formula & space group & system & measured & theory & result \\
\hline
rhombohedral Ge3Bi2Te6 & R3m & at 4 GPa & Ge3Bi2Te6 (R3m) at ambient pressure: volume 28.37 Å³/atom (diffraction) & r2SCAN+rVV10 & volume 27.8 Å³ per atom \\
hexagonal Ga6IrTeSe & P-62m & - & - & r2SCAN meta-GGA & density 7.490 g/cm³; mean distance to the nearest neighbour 2.641 Å; lattice constant a 6.996 Å; lattice constant c 8.547 Å \\
triclinic In2Ga2B4AsP7 & P1 & P1 ordering, 26% unlike pairs & - & PET-OMat-S (machine-learned potential) & volume 17.1 Å³ per atom \\
AgMnTiS4 & Imma & +1.5% biaxial strain in the (001) plane & - & r2SCAN meta-GGA & net moment 0.00 μB per atom \\